corundum-type gallium oxide was studied in HSE06+BSE, where its n at 589 nm including e–h interaction equals 2.006. In the lab, Ga2O3 (R-3c) shows a refractive index of 2.01 (film, 269 nm, at 633 nm, spectroscopic ellipsometry). Within HSE06, Al3 Cu2 [P-3m1] (sheared by +1.2% between the [11-20] and [0001] axes) is found to have a DOS within ~0.2 eV of EF of 0.207 states/eV per atom, an E_strained − E_unstrained of 0.509 meV per atom and a shear stress of 0.732 GPa. Within PET-OMAD-S (machine-learned potential), Ag2 As1 Cu1 Te4 [I-4] (biaxially strained by -1% in the (110) plane) is found to have a wavenumber of the lowest-lying optical phonon at the Brillouin zone centre (negative if imaginary) of 16.30 cm⁻¹. Au1 C2 Sn1 Ti4 [P-6m2] was studied in HSE06, where its E_f equals -0.80 eV atom⁻¹. Cu2 In1 Rh1 [P4/mmm] (uniaxial strain ε = +1.2% along [001]) was studied in LDA, where its volume per atom equals 13.7 Å3/atom. ScIn3Se6 [R3] was studied in r²SCAN (remark: doubtful: two programs disagree under PBEsol), where its conduction-band effective mass equals 0.11 m₀. P1 Pt3 Sr1 [I4mm] was studied in PBEsol, where its bulk modulus B0 equals 154 GPa. Mo1 Ru2 Zr3 [P4/mmm] was studied in r²SCAN, where its wavenumber of the lowest-lying optical phonon at the Brillouin zone centre (negative if imaginary) equals 84.69 cm⁻¹. Within r²SCAN, Na2O (sodium oxide) [Fm-3m] is found to have a volume per atom of 13.8 Å3/atom. When Na2O (Fm-3m) is measured, the volume is 14.25 Å³/atom (diffraction). Ba3 Br2 Cl4 [Amm2] was studied in MACE-MPA-0+D3(BJ) (machine-learned potential), where its volume per atom equals 31.5 Å3/atom. Within WC, A15 niobium-germanium [Pm-3n] (uniaxial strain ε = +3% along [001]) is found to have a computed band-gap energy of 0.00 eV. Experimentally, unstrained Nb3Ge (Pm-3n) has a band gap of 0 eV (a metal, no gap). A15 Cr3Pt [Pm-3n] (at 1.5 GPa) was studied in MS-B86bl, where its DOS within ~0.2 eV of EF equals 1.437 states/eV per atom. Within PBEsol, Ba1 Pb3 Se4 [Cmmm] is found to have a wavenumber of the lowest-lying optical phonon at the Brillouin zone centre (negative if imaginary) of 17.72 cm⁻¹. Ba2 Nb2 O7 [C2/m] (at p = 4 GPa) was studied in PBEsol, where its wavenumber of the lowest-lying optical phonon at the Brillouin zone centre (negative if imaginary) equals -65.33 cm⁻¹. Within OFR2, Sc4MoAl3 [I4/mmm] is found to have a DOS within ~0.2 eV of EF of 0.475 states/eV per atom. Within PBEsol, Cu2AuAsSe4 [I-42m] is found to have a C33 of 81.75 GPa, a C44 of 26.44 GPa, a largest normal-mode wavenumber at the simulation cell's Brillouin-zone center of 224.1 cm⁻¹, a Poisson's ratio (Hill) of 0.372, a polycrystalline longitudinal elastic wave velocity vl of 3.804 km s⁻¹ and a shear sound speed (polycrystalline) of 1.717 km s⁻¹.